Computed values

formula & space group & system & functional & remark & result & experimental value \\
\hline
MgLaAgIn & F-43m & - & PET-MAD-S 1.6 (machine-learned potential) & without LO-TO splitting & top zone-centre optical mode 169 1/cm & - \\
BaMgCu$_{2}$ & P6$_{3}$/mmc & (10-10) slab, 7.8 Å thick film & DFT (PBEsol) & doubtful & average DOS within approximately ±0.2 eV of the Fermi level 0.474 states/eV per atom & - \\
Ti$_{5}$TaC$_{5}$ & P-1 & neutral Vac$_\text{C}$ defect (site 3 of 3), 33-atom supercell & r2SCAN meta-GGA & - & average DOS within approximately ±0.4 eV of the Fermi level 0.349 states/eV per atom & - \\
Zr5Ge4 & P63/mcm & neutral Ge vacancy (8-fold site), 36-atom cell, Zr-rich & HSE06 hybrid DFT & doubtful: it includes the strain energy of another functional's geometry & formation enthalpy -0.8 eV & - \\
TiCu6Al & Pmm2 & Si substituting for Al, 1 in 4 & SG4 & doubtful: it includes the strain energy of another functional's geometry & energy of substitution 0.5 eV & - \\
NbO & Pm-3m & - & HISS & - & average DOS within approximately ±0.4 eV of the Fermi level 0.198 states/eV per atom & - \\
Ti2ZrMoC4 & R3m & (11-20) surface, 4.7 Å film & r2SCAN meta-GGA & - & specific surface energy 3.4 J m⁻² & - \\
Mg2C3 & Pnnm & - & PET-MAD-S 1.6 (machine-learned potential) & - & atomic volume 13 A^3/atom & - \\
Sc$_{2}$HfIn$_{3}$ & P4/mmm & (110) slab, 4.5 Å thick film & r2SCAN meta-GGA & - & work function Φ 3.7 eV & - \\
Ti$_{8}$Si & I4/mmm & (100) slab, 8.6 Å thick film & PET-OMat-S (machine-learned potential) & - & specific surface energy 1.9 J m⁻² & - \\
Ca$_{2}$MnSbO$_{6}$ & P2$_{1}$/m & Fe$_\text{Mn}$ defect, sublattice concentration 1/4 & DFT-LDA & not the ground state & net μ$_{spin}$ per cell 17 Bohr magnetons; maximum spin magnetic moment on a single atom 4.029 Bohr magnetons & - \\
Mg$_{2}$Y$_{4}$MnCrB$_{2}$ & I4/mmm & - & r2SCAN meta-GGA & - & net magnetization 0.5 Bohr magnetons per atom & - \\
BaNb$_{6}$AgO$_{9}$ & I2$_{1}$2$_{1}$2$_{1}$ & two widely spaced dopants & DFT (PBEsol) & - & average DOS within approximately ±0.4 eV of the Fermi level 0.353 states/eV per atom; energy change ΔE on forming the pair from isolated defects 0.058 eV & - \\
TlGaO$_{2}$ & Ima2 & - & DFT (PBEsol) & - & harmonic mean of the directional hole effective masses 1.238 m₀; G$_{Hill}$ 24.94 GPa; Hill Young's modulus E$_{H}$ 67.04 GPa; Poisson's ratio (Voigt–Reuss–Hill average) 0.344; polycrystalline P-wave velocity 3.572 km s⁻¹ & - \\
MgY$_{2}$S$_{3}$ & P-3m1 & neutral Vac$_\text{S}$ defect (next to 3 Mg and 3 Y), 24-atom supercell, referenced to the pure elements & DFT-LDA & doubtful: it includes the strain energy of another functional's geometry & formation enthalpy 4.6 eV & - \\
U$_{2}$Co$_{3}$Si & P6$_{3}$/mmc & - & BEEF-vdW & - & average DOS within approximately ±0.4 eV of the Fermi level 1.458 states/eV per atom; spin polarization P close to the Fermi level 31.54 %; maximum spin magnetic moment on a single atom 1.177 Bohr magnetons & - \\
Cu$_{4}$As & I4/m & - & N12 & - & ΔE$_{f}$ 0.0 eV/atom & - \\
NbRu$_{5}$ & Cmmm & (100) slab, 3.8 Å thick film & vdW-DF3-opt1 & - & average DOS within approximately ±0.2 eV of the Fermi level 1.622 states/eV per atom & - \\
Sn$_{6}$GeSi$_{9}$ & Cm & neutral Vac$_\text{Si}$ defect (site 7 of 9), 48-atom supercell & HSE06 hybrid DFT & - & calculated gap between the highest occupied and lowest unoccupied levels 0.000 eV & - \\
calcium titanate-type magnesium aluminium oxide & - & - & DFT-LDA & - & calculated width of the largest electronic gap close to E$_{F}$ 5.084 eV; calculated gap between the highest occupied and lowest unoccupied levels 5.084 eV & - \\
WRh$_{3}$ & Pmmn & (001) slab, 14.2 Å thick film & r2SCAN+D3(BJ)+SOC & - & work function Φ 4.9 eV & - \\
rhombohedral bismuth(III) iodide & - & - & rVV10 & - & atomic volume 43 A^3/atom & volume 42.23 Å³/atom (diffraction) \\
Sc$_{4}$Pd$_{2}$Ag & R-3m & (0001) slab, 7.4 Å thick film & r2SCAN meta-GGA & - & average DOS within approximately ±0.2 eV of the Fermi level 0.725 states/eV per atom & - \\
NbTe$_{5}$ & Cmcm & ultrathin sheet, 2-layer stack & HSE06+D3(BJ) & - & average DOS within approximately ±0.2 eV of the Fermi level 0.328 states/eV per atom & - \\